1. MgCdSSe (P3m1, trigonal), (11-20)-oriented surface, 8.3 Å film: PBEsol EA 3.98 eV
2. 2H-WTe2, 2D slab, 4 layers: rVV10 valence band maximum below the vacuum level 4.76 eV
3. Al3InN4 (P3m1, trigonal), (11-20)-oriented surface, 8.0 Å film: HSE06@PBE computed direct gap E_g,dir 2.522 eV
4. Al2PAs (R3m): PBE0@PBE computed band gap 2.70 eV
5. InAuAg3Y (R3m, rhombohedral): PET-OMat-S (machine-learned potential) (remark: doubtful: the cell and its end members may not have kept one structure) mixing energy relative to YAg4In and YAu4In in the F-43m structure -21.99 meV per atom
6. NbLaBa2O6 (C2/m, monoclinic): SevenNet-l3i5 (machine-learned potential) E_form -2.98 eV per atom
7. L10 NiPt (P4/mmm), (110) surface, 9.6 Å film: LDA (VWN) net magnetic moment μ 0.51 Bohr magnetons per atom
8. GaCu2AlO4 (P-3m1, trigonal): HSE06 computed widest gap in the density of states around E_F 2.981 eV, computed HOMO-LUMO energy gap ΔE_HL 2.981 eV [measured: CuAl0.5Ga0.5O2 (alloy, R-3m): band gap 2.84 eV (optical absorption)]
9. YInN2 (P4/mmm): PBE (remark: doubtful) density of states N(E) averaged over approximately E_F ± 0.2 eV 0.025 states/eV per atom
10. InAlSc2Y4N8 (Pm, monoclinic): PBE hole conductivity effective mass (directional harmonic mean) 0.667 mₑ, mixing energy relative to Y2ScAlN4 and Y2ScInN4 in the R3m structure 11.28 meV per atom
11. MgTe (F-43m), (110) surface, 9.2 Å film: PBEsol+SOC (remark: doubtful: it includes the strain energy of another functional's geometry) surface energy γ 0.35 J m-2
12. Sn3PbO8 (Cmmm, orthorhombic), (100)-oriented surface, 3.4 Å film: PBE+D3 (remark: doubtful: it includes the strain energy of another functional's geometry) surface energy γ 1.69 J m-2
13. beta-PbLi (Pm-3m, cubic), (110)-oriented surface, 5.0 Å film: revPBE density of states N(E) averaged over approximately E_F ± 0.2 eV 0.574 states/eV per atom
14. Mo3S4SeTe (Cm, monoclinic): PBE+D3(BJ) E_form -0.83 eV per atom
15. LiPt7 (Fm-3m), Cu substituting for Pt (next to 2 Li and 10 Pt), 1 in 28: vdW-DF-C09 density of states N(E) averaged over approximately E_F ± 0.4 eV 0.947 states/eV per atom
16. SnPb4Te5 (R-3m, rhombohedral): PBEsol computed band gap 0.47 eV [measured: Pb0.8Sn0.2Te (alloy, Fm-3m): band gap 0.21 eV (300 K, p-type, electrolyte contact, near-surface region, capacitance-voltage extrapolation)]